According to DFT-PBEsol, Sr2NF (Fd-3m) has a ν_VRH of 0.245, a longitudinal wave speed cL in a polycrystal of 4.897 km/s, a shear sound speed (polycrystalline) of 2.846 km/s and a Debye temperature ΘD from the average sound velocity of 355.9 K.
According to rev-vdW-DF2, cubic GeTe has a ν_VRH of 0.164. Experiment gives GeTe (R3m) a Poisson's ratio of 0.27 (resonant ultrasound spectroscopy at room temperature).
At the DFT-r2SCAN level, Y₂TiMnGa₂B (Cm, monoclinic) shows a ν_VRH of 0.245, a longitudinal wave speed cL in a polycrystal of 5.263 km/s, a shear sound speed (polycrystalline) of 3.058 km/s and a Debye temperature ΘD from the average sound velocity of 377.9 K.
At the DFT-r2SCAN level, MnFe₃Zn₂Al₂ (Fmmm, orthorhombic) shows a ν_VRH of 0.290, a longitudinal wave speed cL in a polycrystal of 5.641 km/s, a shear sound speed (polycrystalline) of 3.066 km/s and a Debye temperature ΘD from the average sound velocity of 434.3 K.
At the MACE-MPA-0 (machine-learned potential) level, LaRh₄Hg (F-43m, cubic) shows a ν_VRH of 0.371, a longitudinal wave speed cL in a polycrystal of 3.973 km/s, a shear sound speed (polycrystalline) of 1.800 km/s and a Debye temperature ΘD from the average sound velocity of 228.2 K.
At the DFT-r2SCAN level, Ti₆PdSb (Pm-3, cubic) shows a ν_VRH of 0.288, a longitudinal wave speed cL in a polycrystal of 5.907 km/s, a shear sound speed (polycrystalline) of 3.223 km/s and a Debye temperature ΘD from the average sound velocity of 418.0 K.
According to DFT-r2SCAN, V₃Mn₂ReCo₃Pt₃ (P-1, triclinic) (remark: doubtful) has a ν_VRH of 0.255, a longitudinal wave speed cL in a polycrystal of 5.097 km/s, a shear sound speed (polycrystalline) of 2.925 km/s and a Debye temperature ΘD from the average sound velocity of 407.0 K.
At the DFT-PBEsol level, V₂W (Fd-3m, cubic) shows a ν_VRH of 0.324.